Calculated properties

Formula & Symmetry & Case & Method & Remark & Result & lab value \\
\hline
In3Al2NP4 & R3m & - & PET-OMAD-S (machine-learned potential) & - & bulk modulus K 79 GPa & - \\
SrCa3Ge2O8 & Pm & - & HSE06 hybrid DFT & - & density 4.675 g/cc; mean distance to the closest neighbouring atom 2.035 Å; lattice parameter a 5.755 Å; unit cell dimension b 3.143 Å; unit-cell edge length c 9.448 Å; lattice parameter β (conventional cell) 90.38 ° & - \\
KTl3Br4 & Pm-3m & - & TASK & - & theoretical VBM–CBM gap 4.04 eV & - \\
Au2Cu3 & R-3m & - & DFT-LDA & - & ΔHf 0.13 eV per atom & - \\
Nb3Au & P4/mmm & - & DFT-LDA & - & average volume per atom 17.0 Å³ per atom & Nb3Au (Pm-3n): volume = 17.56 Å³/atom (diffraction) \\
aluminium (Al) & Cmcm & - & HSE06 hybrid DFT & without LO-TO splitting & highest optical phonon frequency at Γ 348 1/cm & - \\
Ba2CaSnSe2S2 & P2/m & - & PBEsol+D3(BJ) & doubtful: it includes the strain energy of another functional's geometry & ΔHf -1.70 eV per atom & - \\
Bi4SOSe2Cl4 & Cm & - & r²SCAN+D3(BJ) & - & conduction-band effective mass 0.77 m₀ & - \\
LiAgB2Se4 & I-4 & - & HSE06 hybrid DFT & - & theoretical VBM–CBM gap 2.80 eV & - \\
CdI2-type SiS2 & P-3m1 & +3.6% shear strain between [11-20] and [0001] & rev-vdW-DF2 & - & strain energy 0.761 meV/atom; shearing stress 0.368 GPa & - \\
Au3SiF7 & Cm & cell parameters taken from Ag3SiF7 & r2SCAN meta-GGA & - & N(E) within ~0.4 eV of EF 0.191 states/eV per atom & - \\
SrCa2Se3 & P-3m1 & - & GGA-PBEsol & - & lowest zone-centre optic mode frequency (negative when imaginary) 86.29 1/cm; average high-frequency dielectric constant 5.712; mean coefficient of linear thermal expansion at T = 300 K 14.49 10⁻⁶/K; α⊥c(300 K) 14.54 10⁻⁶/K; linear thermal expansion coefficient parallel to the c axis at 300 K 14.37 10⁻⁶/K; overall Grueneisen parameter (T = 300 K) 1.453 & - \\
RaTiO3 & Pm-3m & - & GGA-PBEsol & doubtful: two programs disagree under PBEsol & hole effective mass (harmonic mean over directions) 0.546 m₀ & - \\
YCuNiP2 & I-4m2 & - & HSE06 hybrid DFT & - & theoretical VBM–CBM gap 0.00 eV & - \\
Ba8P4SO & C2/m & - & PBEsol+D3(BJ) & - & theoretical VBM–CBM gap 1.00 eV & - \\
SiGe3N4O2 & P1 & - & SevenNet-0 (machine-learned potential) & - & transverse elastic wave velocity in the polycrystal 3.851 km s⁻¹; ΘD (elastic) 529.4 K & - \\